First-principles data

compound & symmetry & functional & remark & calculated band gap [eV] & expt. \\
\hline
Cs2Ni33Ge15 & P-3m1 & r²SCAN+rVV10 & - & 0.0 & - \\
Pt2MoP7F24 & R3m & HSE06 hybrid DFT & - & 1.9 & - \\
Sr3Po2Br2 & R-3m & HSE06 hybrid DFT & - & 2.8 & - \\
Bi2Te3O12 & C2/c & HSE06 hybrid DFT & - & 3.8 & - \\
Ba3SrCa2Mo2O12 & P-4m2 & HSE06 hybrid DFT & - & 3.5 & - \\
GdMg7Hg24PTe31 & R3m & r²SCAN+rVV10 & - & 0.5 & - \\
Cs2GaAlTe4 & C2/c & HSE06 hybrid DFT & - & 2.4 & - \\
NaNbO3 & P212121 & DD-RSH-CAM with spin-orbit coupling & - & 4.7 & NaNbO3 (Pbcm): band gap 3.4 eV (approximate typical value) \\
BaPd7ClF15 & R3 & r²SCAN0 & - & 3.8 & - \\
Cs4NbAlSb4 & I222 & HSE06 hybrid DFT & - & 0.7 & - \\
Zr4V4Ge3Si & Pm & r2SCAN meta-GGA & - & 0.0 & - \\
Sr4Nd4Ga3AlO16 & P1 & HSE06 hybrid DFT & 4f levels left out & 5.2 & - \\
Sr7HgZn16O24 & P2/m & HSE06 hybrid DFT & - & 2.4 & - \\
BaYZnFeO5 & P4mm & HSE06 hybrid DFT & - & 2.3 & - \\
half-Heusler HfPtGe & - & HSE06 hybrid DFT & - & 1.5 & - \\
La2CuAlO6 & R-3 & HSE06 hybrid DFT & - & 2.4 & - \\
BeGeN2 & P-4m2 & HSE06 hybrid DFT & - & 4.4 & BeGeN2 (Pmc21): band gap 4.9 eV (powder, diffuse reflectance) \\
GaCrO4 & Cmcm & r²SCAN+U & - & 0.5 & - \\
Ga4Ge9P10Te3 & Pm-3 & HSE06 hybrid DFT & - & 0.4 & - \\
Be12GeSi8B3C9N3 & P63cm & HSE06 with spin-orbit coupling & - & 1.5 & - \\
In3AsSe3 & Pmm2 & HSE06 hybrid DFT & - & 1.0 & - \\
Cs2CeO3 & Cmc21 & HSE06 hybrid DFT & - & 4.0 & - \\
CuZn2AlSe4 & I-42m & r²SCAN+rVV10 & - & 1.5 & - \\
Ag16Cd8PtGe7S32 & P1 & r²SCANh & - & 0.7 & - \\